DFT results

Compound	Space group	System	Method	Remark	Result	lab value
anatase TiO2	I41/amd	(110) surface, 5.3 Å film	PBE+U	-	VBM depth below vacuum 7.19 eV	TiO2 (anatase, I41/amd): ionisation energy = 7.3 eV (valence band maximum relative to vacuum)
CdCuS2(11-20)	No. 156	7.6 Å thick layer	PBEsol	-	surface formation energy 0.38 J m⁻²	-
beta-Ge3N4	-	Al incorporated on the Ge sublattice, 1-in-12 replacement	PBE	-	lattice constant a 8.150 Å; c-axis length 3.104 Å; average nearest-neighbor distance at the 4-coordinate dopant site 1.862 Å; per-atom volume change ΔV/V0 0.300 %	-
Ir3CuCo2Al6	No. 164	-	PBE	-	cell volume per atom 13.1 Å³ per atom	-
ZnAg3	No. 44	-	PBEsol	-	density 10.12 g cm⁻³; mean nearest-neighbor separation 2.751 Å; lattice constant a 2.862 Å; lattice parameter b 9.218 Å; c-axis length 4.839 Å; average distance from Zn to its 12 nearest neighbors 2.816 Å	-
Bi2InSbTe6	Cm	-	PET-OMat-S+D3(BJ) (machine-learned potential)	-	polycrystalline shear modulus in the Voigt-Reuss-Hill approximation 15.62 GPa; VRH Young's modulus 40.80 GPa; maximum zone-centre vibrational frequency of the computational cell 148.2 cm⁻¹; mixing energy relative to BiSbTe3 and BiInTe3 in the C2/m structure -4.083 meV atom⁻¹	-
wurtzite CdTe(10-10)	-	12.1 Å thick layer	PET-OMAD-S (machine-learned potential)	-	surface formation energy 0.23 J m⁻²	-
InGaP2(11-20)	No. 156	8.0 Å thick layer	PBE+D3(BJ)	-	calculated direct band gap 1.806 eV	bulk Ga0.5In0.5P (alloy, F-43m): band gap = 1.85 eV (direct)
ZrTiS2Se2	No. 6	As incorporated on the S sublattice (next to 1 Ti and 2 Zr), 1-in-8 replacement	r²SCAN+D3(BJ)	-	ΔE_sub 2.53 eV	-
B1 RbF(001)	-	23.0 Å thick layer	PBE	-	calculated direct band gap 4.891 eV	bulk RbF (Fm-3m): band gap = 10.3 eV
Ni8TiGeSi6	No. 146	-	SevenNet-0 (machine-learned potential)	-	cell volume per atom 11.8 Å³ per atom	-
Al3As2Sb	No. 119	-	SevenNet-l3i5 (machine-learned potential)	-	enthalpy of formation -0.36 eV/atom	-
TiHfS4	No. 22	-	PBE	-	lattice constant a 7.008 Å; lattice parameter b 7.017 Å; c-axis length 10.88 Å; density 4.404 g cm⁻³; mean nearest-neighbor separation 2.448 Å; average distance from Hf to its 6 nearest neighbors 2.507 Å	-
stannite-type Cu2ZnSnSe4	-	neutral O at an interstitial site, 32-atom supercell, referenced to the pure elements	MACE-MPA-0 (machine-learned potential)	doubtful	formation energy -0.39 eV	-
V3Cr3Si2	No. 155	-	SevenNet-0 (machine-learned potential)	-	mixing energy relative to V3Si and Cr3Si in the Pm-3n structure -54.61 meV atom⁻¹	-
clinopyroxene MgGeO3	C2/c	(001) surface, 10.3 Å film	PBE	-	mean nearest-neighbor separation 1.807 Å; distance between the top and bottom atomic planes of the slab 9.094 Å; minimum interatomic distance 1.705 Å	-
rutile SnO2(100)	No. 136	9.5 Å thick layer	HSE06	-	conduction band minimum below the vacuum level 6.15 eV	SnO2 (P42/mnm): electron affinity = 5 eV
Sc2Ni2SnTe(11-20)	No. 160	8.6 Å thick layer	PBEsol	-	surface formation energy 1.48 J m⁻²	-
AlBSb2	No. 156	Sn incorporated on the Sb sublattice (next to 1 Al and 3 B), 1-in-18 replacement	PBE	doubtful: it includes the strain energy of another functional's geometry	ΔE_sub -0.04 eV	-
WGe2	I4/mmm	(001) surface, 16.4 Å film	PET-MAD-S 1.6 (machine-learned potential)	-	surface formation energy 1.33 J m⁻²	-
RbKCl2	R-3m	(11-20) surface, 11.3 Å film	PBEsol	-	calculated band gap 4.33 eV	-
theta-Al2Cu	I4/mcm	neutral Cu vacancy, 24-atom cell	rSCAN	-	mean density of states in a window of roughly ±0.4 eV centred on EF 0.345 states/eV per atom	-
B2 FeRh(110)	-	8.5 Å thick layer	PBE	-	net magnetization 2.13 μ_B/atom	-
W2Mo2S5Se3	No. 156	neutral W vacancy (next to 6 S), 36-atom supercell, referenced to the pure elements	rVV10	-	formation energy 4.84 eV	-
MgCdSn2Se4	No. 65	Cl incorporated on the Se sublattice (next to 1 Cd, 1 Mg and 4 Sn), with 6.25% chlorine	PBE	-	lattice constant a 8.292 Å; lattice parameter b 11.86 Å; c-axis length 4.157 Å; average nearest-neighbor distance at the 6-coordinate dopant site 3.080 Å; per-atom volume change ΔV/V0 1.528 %	-
NbVP2(010)	No. 44	8.2 Å thick layer	PBE	-	work function φ 4.69 eV	-
CoFe	Cmmm	(010) surface, 15.9 Å film	PBEsol	-	work function φ 5.07 eV	-
Cd2SSe(11-20)	No. 166	4.0 Å thick layer	r2SCAN	-	VBM depth below vacuum 5.59 eV	-
Th2Zn	No. 140	-	r2SCAN	-	mean density of states in a window of roughly ±0.4 eV centred on EF 1.031 states/eV per atom	-
Li2BaSrB6S12	No. 1	-	PBE+D3	-	enthalpy of formation -1.02 eV/atom	-
2H-SiGe(11-20)	-	H-terminated 7.8 Å slab	HSE06@PBE	-	calculated direct band gap 2.803 eV	-
ZrTi2N3	C2/m	Mo substituting for Zr, 1 in 5	vdW-DF-cx	-	mean density of states in a window of roughly ±0.4 eV centred on EF 0.418 states/eV per atom	-